HSE06 gives rock-salt PbSe (space group Fm-3m) (-1.2% uniaxial strain along [111]) a calculated smallest direct gap of 0.763 eV, an energy relative to the unstrained cell of 0.665 meV/atom and a uniaxial stress, positive in tension of -0.598 GPa. In the lab, unstrained PbSe (rocksalt, Fm-3m) shows a smallest direct gap of 0.29 eV (300 K, direct). BEEF-vdW predicts that TaBS (space group R-3m) has a formation energy of -0.95 eV per atom. BEEF-vdW predicts that ordered TiPdZnIn0.5Al0.5 (space group P-4m2) has a volume of 16.2 Å³ per atom. r²SCAN predicts that zinc-blende cadmium(II) telluride (space group F-43m) (-0.5% uniaxial strain parallel to [111]) has a volume of 35.2 Å³ per atom. In the lab, unstrained CdTe (F-43m) shows a volume of 34.01 Å³/atom (diffraction). r²SCAN+rVV10 gives SnBiO2Cl (space group I4mm) a lowest optical phonon at the zone centre (negative if imaginary) of 90.62 cm⁻¹, a mean lattice thermal conductivity at 300 K of 5.604 W/(m K), a lattice thermal conductivity across the c axis at 300 K of 7.828 W/(m K), a lattice thermal conductivity along the c axis at 300 K of 1.157 W/(m K) and a mean lattice thermal conductivity at 300 K with a single isotope of each element of 5.646 W/(m K). HSE06 gives ScRh3B2 (space group P6/mmm) an elastic constant C33 of 362.3 GPa, an elastic constant C44 of 127.9 GPa, a Poisson's ratio (Hill average) of 0.289, a longitudinal speed of sound in a polycrystal of 6.908 km/s, a transverse speed of sound in a polycrystal of 3.760 km/s and an elastic Debye temperature of 539.6 K. DD-PBE0 predicts that PtS2Cl6 (space group P-1) (under 4 GPa pressure) has a calculated band gap of 3.17 eV. PET-OMAD-S (machine-learned potential) gives indium gallium zinc oxide (space group R3m) a mean lattice thermal conductivity at 300 K of 17.32 W/(m K), a lattice thermal conductivity across the c axis at 300 K of 20.77 W/(m K), a lattice thermal conductivity along the c axis at 300 K of 10.43 W/(m K) and a mean lattice thermal conductivity at 300 K with a single isotope of each element of 17.76 W/(m K). r²SCAN predicts that TaPt (space group Pmma) (+1% uniaxial strain parallel to [001]) has a density of states within about 0.2 eV of the Fermi level of 0.787 states/eV per atom, a mean Fermi velocity of 3.989 10⁵ m/s, an energy relative to the unstrained cell of 1.755 meV/atom and a uniaxial stress, positive in tension of 3.365 GPa. r²SCAN predicts that NaLuPo2 (space group R-3m) (+2.4% uniaxial strain along [11-20]) has a volume of 33.5 Å³ per atom. r²SCAN gives Rb2TlInBr4 (space group P2/m) (remark: without LO-TO splitting) a highest zone-center phonon frequency of 92 cm⁻¹. PBEsol gives HfZr2Ru3Fe3Si3 (space group Imm2) (remark: doubtful: the gap is so narrow that the bands may be inverted) a hole mass (harmonic mean over directions) of 0.200 m_e.